Simulation summary

Calculations on MgCdO₂ (space group R3̄m) with LDA yield a calculated E_gap of 1.52 eV.
With r2SCAN+rVV10, we obtain for MgHfZn (space group I4mm) a product of resistivity and electron mean free path in the ab plane of 10.09 10⁻¹⁶ Ω m² and a c-axis resistivity–mean free path product of 33.83 10⁻¹⁶ Ω m².
With HSE06, we obtain for Ga₂In₂TeS₃Se₂ (space group P1) a min. optical phonon freq. at Γ (imag. as negative) of 45.54 cm-1.
With PBEsol, we obtain for YScCS (space group P6₃mc) a volume per atom of 16.7 Å^3/atom.
Calculations on Ni₆In₅Sn (space group R32) (+1.5% shear deformation between [0001] and [11̄00]) with r2SCAN+rVV10 yield a DOS near EF (about ±0.4 eV) of 0.497 states/eV per atom, a strain energy of 0.592 meV/atom and a shear stress of 0.752 GPa.
With PBEsol, we obtain for ZrPd2Zn (space group I4/mmm) (remark: doubtful) a ρ(300 K) of 41.8 μΩ-cm.
Calculations on Mg₃ZnGe₄As₈ (space group P1) with r²SCAN yield a direction-averaged hole mass mh (harmonic mean) of 0.201 m_0, a highest phonon frequency at q = 0 for the cell used in the calculation of 302.8 cm-1 and an energy of mixing ΔE_mix (reference states: ZnGeAs₂ and MgGeAs₂, both in space group Pna21) of 6.290 meV/atom.
With HSE12s, we obtain for MoIr5 (space group Cmmm) (at 8 GPa) a DOS near EF (about ±0.2 eV) of 0.477 states/eV per atom.
With PBEsol, we obtain for BaPb4SnS6 (space group C2/m) an aggregate compressional wave velocity VP of 3.732 km/s, a polycrystalline shear wave velocity of 2.047 km/s and an elastic-constant Debye temperature TD of 228.2 K.
With PBEsol, we obtain for RbMg4P2Bi (space group P4/mmm) (remark: doubtful) a direction-averaged hole mass mh (harmonic mean) of 0.321 m_0.
With PBEsol, we obtain for BaPtO₃ (space group Cmcm) (at the lattice parameters of SrPtO₃) a calculated E_gap of 0.63 eV.
Calculations on rock-salt SrS (space group Fm3̄m) with OFR2 yield a volume per atom of 26.7 Å^3/atom. Experimentally, it has a volume of 27.27 Å³/atom (diffraction).